{"formula": "C3GeSi4", "sg": "#186", "case": "-4.5% [0001] uniaxial strain, lateral dimensions fixed", "xc": "HSE06", "calculated smallest direct gap [eV]": 0.342}
{"formula": "fluorite F2Mg", "sg": "#225", "experiment": "F2Mg (P42/mnm): band gap 12.0 eV", "xc": "HSE06@PBE", "calculated band gap [eV]": 8.32}
{"formula": "AlB3N3P", "sg": "#25", "case": "at a pressure of 1.5 GPa", "xc": "HSE06@PBE", "calculated band gap [eV]": 2.15}
{"formula": "Bi2SSeTe", "case": "sheet", "xc": "LDA", "calculated smallest direct gap [eV]": 1.292}
{"formula": "MoTa2VO8", "sg": "Cm", "case": "+0.5% biaxial strain in the (001) plane", "xc": "r²SCAN", "net moment [μB per atom]": 0.25}
{"formula": "Li3N", "sg": "#191", "case": "-1% uniaxial strain parallel to [0001]", "experiment": "unstrained Li3N (P6/mmm): volume 11.36 Å³/atom (diffraction)", "xc": "PBEsol", "volume [Å³ per atom]": 10.8}
{"formula": "HfO8Ti3", "sg": "#21", "case": "(001) plane strained biaxially by -2%", "xc": "GFN1-xTB (tight binding)", "remark": "doubtful", "mean electron mass [electron masses]": 1.14}
{"formula": "rock-salt CHf", "case": "-1% uniaxial strain parallel to [001]", "xc": "PBEsol", "remark": "without LO-TO splitting", "top optical phonon [cm⁻¹]": 488}
{"formula": "Ni3Sb", "sg": "#221", "xc": "PBE", "density of states within about 0.2 eV of the Fermi level [states/eV per atom]": 0.926, "mean Fermi velocity [10⁵ m/s]": 2.537, "shear modulus (Hill average) [GPa]": 59.35, "Young's modulus (Hill average) [GPa]": 158.6, "elastic constant C11 [GPa]": 233.7, "elastic constant C12 [GPa]": 125.6}
{"formula": "cubic GeSe", "experiment": "GeSe (Pnma): volume 22.57 Å³/atom (diffraction)", "xc": "PBEsol", "volume [Å³ per atom]": 21.5}
{"formula": "NiTe2", "sg": "#205", "experiment": "NiTe2 (P-3m1): formation enthalpy -21 kcal/mol, or -0.304 eV/atom (298 K)", "xc": "revTPSS", "remark": "doubtful: it includes the strain energy of another functional's geometry", "energy of formation [eV per atom]": -0.18}
{"formula": "Pt2Ni2GeSi3", "sg": "Pm", "case": "-2.4% biaxial strain in the (010) plane", "xc": "PET-OMat-S (machine-learned potential)", "volume [Å³ per atom]": 14.0}
{"formula": "AsBaLi", "sg": "#187", "case": "(0001) plane strained biaxially by -2.4%", "xc": "HSE06", "calculated smallest direct gap [eV]": 1.206}
{"formula": "O4SnTe", "sg": "#65", "xc": "PBE", "calculated band gap [eV]": 0.57}
{"formula": "La3Ni2Ga2", "sg": "Pbcm", "xc": "PBE", "volume [Å³ per atom]": 22.6}
{"formula": "MgO4Zn3", "sg": "#6", "case": "(010) plane strained biaxially by +1.5%", "xc": "r²SCAN", "mean electron mass [electron masses]": 0.24}
{"formula": "AlGaIn2N4", "sg": "#6", "xc": "PBEsol", "calculated band gap [eV]": 0.64}
{"formula": "CuGa2Pt", "sg": "#123", "xc": "PBEsol", "density [g/cm³]": 11.65, "mean distance to the nearest neighbour [Å]": 2.649, "lattice constant a [Å]": 3.227, "mean distance from the Cu site to its 8 nearest neighbours [Å]": 2.640}
{"formula": "C2HfN3Zr4", "sg": "#139", "xc": "SevenNet-0 (machine-learned potential)", "bulk modulus [GPa]": 242}
{"formula": "O6Pb2TiZr", "sg": "#25", "xc": "PBEsol", "calculated band gap [eV]": 2.29}
{"formula": "Ag2PbS4Zn", "sg": "#121", "xc": "PBE", "volume [Å³ per atom]": 24.4}
{"formula": "fluorite-type Al2Cu", "sg": "#225", "case": "(001) plane strained biaxially by +1.5%", "experiment": "unstrained Al2Cu (θ, tetragonal, I4/mcm): density 4.34 g/cm³", "xc": "PBEsol", "density [g/cm³]": 4.077, "mean distance to the nearest neighbour [Å]": 2.496, "shortest distance from Al to its first shell of neighbours [Å]": 2.496, "longest distance from Al to its first shell of neighbours [Å]": 2.496, "strain normal to the (001) plane [%]": -1.187}
{"formula": "Ag2NiSn", "sg": "#25", "xc": "PBEsol", "longest distance from Ni to its first shell of neighbours [Å]": 3.019}
{"formula": "AlGaP2", "sg": "#156", "xc": "PET-OMat-S (machine-learned potential)", "lowest optical phonon at the zone centre (negative if imaginary) [cm⁻¹]": 88.96}